First-principles data

| formula | space group | case | theory | result | observed |
|---|---|---|---|---|---|
| ordered Ge0.625Si0.375 | P3m1 | -1.2% strain applied along the [0001] axis | Tersoff (force field) | atomic volume 21.4 Å³/atom | - |
| ordered Cs0.5Rb0.5GeCl3 | P4/mmm | - | GGA-PBEsol | atomic volume 28.2 Å³/atom | - |
| AlB3N2P2 | Pmm2 | - | optB88-vdW | calculated direct band gap 1.498 eV | - |
| InBN2 | R3m | P = 5 GPa | optB88-vdW | effective mass of electrons 0.18 m_0 | - |
| SrSn2Si2 | P-3m1 | - | MACE-MPA-0 (machine-learned potential) | atomic volume 26.7 Å³/atom | - |
| Ga6ScInN8 | R-3m | - | SevenNet-0+D3(BJ) (machine-learned potential) | minimum optical phonon frequency ω_min at the Γ point (imaginary modes negative) 42.24 cm^-1 | - |
| Si4CGe3 | Amm2 | -1.5% strain applied along the [100] axis | GGA-PBEsol | longest Ge bond length in the first coordination shell 2.446 Å | - |
| NbMoN2 | Pmma | - | GGA-PBEsol | atomic volume 10.3 Å³/atom | - |
| TaNb3Co12 | Pmm2 | - | GGA-PBE | D(E) averaged from about 0.4 eV below to about 0.4 eV above EF 1.049 states/eV per atom | - |
| Zr3GeO8 | Immm | - | GW (G0W0@PBE) | calculated bandgap 3.46 eV | - |
| YGa2 | P6/mmm | - | GGA-PBE | atomic volume 21.3 Å³/atom | volume = 21.05 Å³/atom (diffraction) |
| MnP-type FeAs | Pnma | - | GGA-PBE | atomic volume 13.5 Å³/atom | volume = 13.82 Å³/atom (diffraction) |